Computed values

When AgBr (Fm-3m) is measured, the band gap is 2.5 eV (powder, UV-vis diffuse reflectance). rock-salt AgBr (Fm-3m) was studied in DFT-PBEsol, where its computed widest band gap in the vicinity of the Fermi level equals 0.498 eV and its computed energy separation between the highest filled and lowest empty states equals 0.498 eV.

Within DFT (LDA), a (010) slab of InPb (t_film ≈ 10 Å, surface ∥ parent {110}_cubic, outermost In → Mg) is found to have an E_vac − E_F of 3.9 eV.